DFT results

## monoclinic CdCa2C3N6 (C2/m, monoclinic)
PBEsol results
static relative permittivity: 9.5

## zinc metagermanate ilmenite
PBE results
static relative permittivity: 16.6

## rhombohedral BaTiO3 (R3m)
PBEsol results
static relative permittivity: 63.2
expt.: static permittivity = 500 (trigonal perovskite, 173 to 203 K, approximate, below 100 MHz)

## YAlO3 (R-3c)
PBEsol results
static relative permittivity: 56.5
expt.: YAlO3 (Pnma): static permittivity = 16 (300 K, at 10 GHz)

## ScInSi2O7 (C2)
LDA results
static relative permittivity: 9.6

## monoclinic Cd2P3Cl (C2/c, monoclinic)
PBE results
static relative permittivity: 15.0

## chalcopyrite CuAlS2 (I-42d)
PBE results
static relative permittivity: 8.7
expt.: static permittivity = 7

## rhombohedral AlScYLaO6 (R3, rhombohedral)
PBE results
static relative permittivity: 26.7